First-principles data

| formula | space group | method | remark | result | experiment |
|---|---|---|---|---|---|
| Pb$_3$Tc$_4$O$_{12}$ | P4/mmm, No. 123 | DFT-PBEsol | - | formation energy per atom -1.37 eV atom⁻¹ | - |
| VIrAl | P6$_3$/mmc, No. 194 | DFT-PBE | - | density 10.63 g/cm3; energy relative to the most stable decomposition products 149 meV/atom; crystal binding energy relative to isolated atoms 5.93 eV atom⁻¹; total DOS at the Fermi energy 0.66 per eV per atom | - |
| Hg$_2$SnS$_4$ | I$\bar{4}$, No. 82 | DFT-r2SCAN | the crystal is unstable | energy release (−ΔE) on reactive uptake of O$_2$ 4.43 eV per molecule | - |
| Cr$_2$Ir$_3$B$_4$ | Cmmm, No. 65 | DFT-r2SCAN | - | modulus of rigidity 153 GPa; Young's modulus of elasticity 389 GPa | - |
| NaLaI$_4$ | P2/m, No. 10 | HSE06+D3 | - | calculated band-gap energy 3.17 eV | - |
| CaIr$_2$O$_4$ | P2/m, No. 10 | r2SCAN+rVV10 | - | formation energy per atom -1.39 eV atom⁻¹ | - |
| CrSnF$_6$ | I4/mmm, No. 139 | r2SCAN+U | - | maximum local magnetic moment 3.14 μ_B; magnetic polarization J 0.35 T; FM stabilisation energy against the most favourable competing order 2.9 meV per magnetic atom | - |
| RbVF$_3$ | R$\bar{3}$m, No. 166 | r2SCAN+U | - | volume 15.8 Å³/atom | RbVF3 (Pm-3m): volume = 14.63 Å³/atom (diffraction) |
| LiRhSe$_2$ | P$\bar{3}$m1, No. 164 | DFT-PBEsol | - | total magnetic moment per atom 0.00 Bohr magnetons per atom | - |
| SrGa$_2$Se$_4$ | Cccm, No. 66 | DFT-HSE06 | - | calculated band-gap energy 2.78 eV | - |
| SrB$_3$O$_5$Cl | P$\bar{4}$2$_1$m, No. 113 | DFT-r2SCAN | - | formation energy per atom -2.67 eV atom⁻¹ | - |
| NiMn$_2$Cr$_2$O$_8$ | P1, No. 1 | DFT-r2SCAN | - | volume 9.5 Å³/atom | - |
| Sc$_2$PtIn | P4/mmm, No. 123 | DFT-r2SCAN | - | total magnetic moment per atom 0.00 Bohr magnetons per atom | - |
| perovskite InCrO$_3$ | - | DFT-PBE | - | total magnetic moment per atom 0.00 Bohr magnetons per atom | - |
| CaEuN | R3m | r2SCAN+rVV10 | - | calculated band-gap energy 0.00 eV | - |
| AgInSnSe$_4$ | I$\bar{4}$, No. 82 | r2SCAN+rVV10 | - | formation energy per atom -0.46 eV atom⁻¹ | - |